spinel Mg2SiO4 | GGA-PBEsol (remark: without LO-TO splitting) | highest zone-center phonon frequency: 811 cm-1; vs observed: highest zone-centre phonon = 837 cm⁻¹ (spinel, powder, micro-Raman)
AlTi2C MAX phase in P6_3/mmc, +2% isotropic strain within the (0001) plane | GGA-PBE | theoretical band gap: 0.00 eV; vs observed: unstrained AlTi2C (MAX phase, P63/mmc): band gap = 0 eV (a metal, no gap)
ordered Sc0.25In0.75N in Pm-3m | GGA-PBEsol | shear modulus (Hill average): 108.7 GPa | Young's modulus (Hill average): 272.7 GPa | highest zone-centre vibration of the computed cell: 489.8 cm⁻¹ | energy of mixing from ScN and InN in the Fm-3m structure: 57.95 meV/atom | Poisson's ratio (Hill average): 0.255 | longitudinal speed of sound in a polycrystal: 6.621 km/s
fcc Ir in Fm-3m | GGA-PBEsol | lattice constant a: 3.833 Å | density: 22.67 g/cm³ | mean distance to the nearest neighbour: 2.710 Å | mean distance from Ir to its 12 nearest neighbours: 2.710 Å; vs observed: a = 3.839 Å (fcc, 293 K), density = 22.56 g/cm³ (fcc, 293.15 K)
NaCl-type ScP | PET-OMAD-S (machine-learned potential) | formation energy: -1.55 eV/atom; vs observed: formation enthalpy = -343 kJ/mol, or -1.78 eV/atom (298 K, Knudsen effusion at 1767-2209 K)
rock-salt PbS, at a pressure of 1 GPa | PET-OMAD-S (machine-learned potential) | longitudinal speed of sound in a polycrystal: 3.400 km/s | transverse speed of sound in a polycrystal: 1.813 km/s | elastic Debye temperature: 205.5 K; vs observed: PbS (Fm-3m) at ambient pressure: longitudinal speed of sound = 3.75 km/s (298 K), transverse speed of sound = 1900 m/s (300 K, ultrasonic pulse-echo), Debye temperature = 227 K (200 K, calorimetric)
AlBAs2 in R3m, at a pressure of 5 GPa | TPSS | theoretical band gap: 0.41 eV
α-Zr in P6_3/mmc, uniaxial strain ε = +2.4% along [11-20] | GGA-PBE | density of states within about 0.2 eV of the Fermi level: 1.034 states/eV per atom